First-principles data

formula, symmetry, case, expt., theory, result
copper sulfide CuS₂, Pa3̄, "Ni incorporated on the Cu sublattice (Ni_Cu), 1 in 8", -, PBE, cell parameter a 5.800 angstrom; average bond length at the dopant site (6 nearest neighbors) 2.354 angstrom; change in average atomic volume -1.115 %
intermetallic PtCuAl₄, I422, -, -, r²SCAN, cell parameter a 6.080 angstrom; c 4.944 angstrom
CrGe₂Se₃, Immm, -, -, r²SCAN, cell parameter a 3.902 angstrom; lattice parameter b 5.530 angstrom; c 11.70 angstrom; density 5.713 g cm⁻³; average nearest-neighbour interatomic distance 2.713 angstrom; mean Se–neighbor distance (6 nearest neighbors) 2.762 angstrom
Co3Pt5GeSi7, Pm, "Al substituting for Si (site 5 of 7), 7.14% Al", -, r²SCAN, cell parameter a 7.988 angstrom; lattice parameter b 3.514 angstrom; c 8.007 angstrom; average bond length at the dopant site (8 nearest neighbors) 2.577 angstrom; change in average atomic volume 0.509 %
rocksalt TlBr, Fm3̄m, -, TlBr (Fm-3m): a = 6.56 Å (film), PBE, cell parameter a 6.774 angstrom
4H-ZnS, -, -, "a = 3.82, c = 12.48 Å (4H)", PBE, cell parameter a 3.848 angstrom; c 12.60 angstrom
indium gallium aluminum antimonide InGaAlSb₃, Pmm2, -, -, PBEsol, cell parameter a 4.426 angstrom; lattice parameter b 4.429 angstrom; c 18.83 angstrom
intermetallic PtCu₄, Immm, -, -, PBEsol, cell parameter a 2.664 angstrom; lattice parameter b 3.521 angstrom; c 12.98 angstrom
Si₃C, Pmn2₁, -, -, PBEsol, cell parameter a 3.360 angstrom; lattice parameter b 5.776 angstrom; c 6.050 angstrom; density 2.723 g cm⁻³; average nearest-neighbour interatomic distance 1.924 angstrom; smallest interatomic separation 1.905 angstrom
intermetallic AgCu₅Sn₂, Pmm2, -, -, PBE, cell parameter a 4.377 angstrom; lattice parameter b 5.844 angstrom; c 4.850 angstrom
zirconium tantalum carbide ZrTaC₂, R3̄m, -, -, PBEsol, cell parameter a 3.208 angstrom; c 15.80 angstrom
LiFeP, P4/nmm, -, "a = 3.694, c = 6.045 Å (tetragonal Cu2Sb type, powder X-ray diffraction)", PBEsol, cell parameter a 3.660 angstrom; c 5.866 angstrom; density 3.962 g cm⁻³; average nearest-neighbour interatomic distance 2.338 angstrom; smallest interatomic separation 2.200 angstrom
Ta, -, "slab model of the (111) surface, about 10 Å thick", -, PBE, cell parameter a 4.695 angstrom; average nearest-neighbour interatomic distance 2.734 angstrom; vertical distance between the top and bottom atoms 8.024 angstrom
CrSBr, Pmmn, -, "a = 3.511, b = 4.746, c = 7.916 Å (orthorhombic layered, 10 K, quoted from earlier measurement, on the paper's own axes), density 4.099 g/cm³ (single crystal, 294 K, X-ray density, single-crystal X-ray diffraction)", rev-vdW-DF2, cell parameter a 3.521 angstrom; lattice parameter b 4.708 angstrom; c 7.978 angstrom; density 4.117 g cm⁻³; average nearest-neighbour interatomic distance 2.422 angstrom; avg. interlayer spacing 7.978 angstrom
SiGe, Cm, -, -, PBEsol, cell parameter a 13.03 angstrom; lattice parameter b 3.931 angstrom; c 5.554 angstrom; density 3.900 g cm⁻³; average nearest-neighbour interatomic distance 2.382 angstrom; β (conventional cell) 115.2 deg
Ge2STe, Pm, "Sb substituting for Te, under -1% of biaxial strain in the (001) plane (on the ordered crystal's own axes), 1 in 8", -, PBEsol, cell parameter a 4.133 angstrom; lattice parameter b 3.924 angstrom; c 5.760 angstrom; average bond length at the dopant site (6 nearest neighbors) 2.833 angstrom; change in average atomic volume -0.753 %
Sn₉Se₁₇Cl, R3m, -, -, r2SCAN+D3(BJ), cell parameter a 11.49 angstrom; c 18.71 angstrom
NiAs-type PtSb, -, "Ag incorporated on the Pt sublattice (Ag_Pt), 1 in 16", -, PBE, cell parameter a 4.228 angstrom; c 5.574 angstrom; average bond length at the dopant site (8 nearest neighbors) 2.858 angstrom; change in average atomic volume 0.731 %
NbW2SnS8, P-6m2, "Se substituting for S (site 2 of 4), 1 in 24", -, r2SCAN+rVV10, cell parameter a 3.317 angstrom; c 24.72 angstrom; average bond length at the dopant site (3 nearest neighbors) 2.594 angstrom; change in average atomic volume 0.648 %
intermetallic TiAl, Pmmm, "Zn incorporated on the Ti sublattice (Zn_Ti) (next to 5 Al and 7 Ti), 8.33% Zn", -, PBE, cell parameter a 3.062 angstrom; lattice parameter b 3.797 angstrom; c 8.608 angstrom; average bond length at the dopant site (12 nearest neighbors) 2.891 angstrom; change in average atomic volume -0.635 %
cobalt fluoride CoF₂, P4₂/mnm, under -1.6% of biaxial strain in the (001) plane, "unstrained CoF2 (P42/mnm): a = 4.695, c = 3.182 Å (diffraction)", PBEsol, cell parameter a 4.542 angstrom; c 3.237 angstrom
tin silicide Sn₃Si₅, Pm, -, -, PBE, cell parameter a 5.910 angstrom; lattice parameter b 4.176 angstrom; c 8.338 angstrom; density 4.007 g cm⁻³; average nearest-neighbour interatomic distance 2.454 angstrom; β (conventional cell) 90.24 deg
Ge, -, "Si substitutional (Si_Ge), 1 in 32", -, PBE, cell parameter a 5.757 angstrom; average bond length at the dopant site (4 nearest neighbors) 2.448 angstrom; change in average atomic volume -0.523 %
FeNiB2, -, "(010) film, about 7 Å thick (on the ordered crystal's own axes)", -, PBEsol, cell parameter a 2.990 angstrom; lattice parameter b 7.264 angstrom; average nearest-neighbour interatomic distance 1.925 angstrom; vertical distance between the top and bottom atoms 5.720 angstrom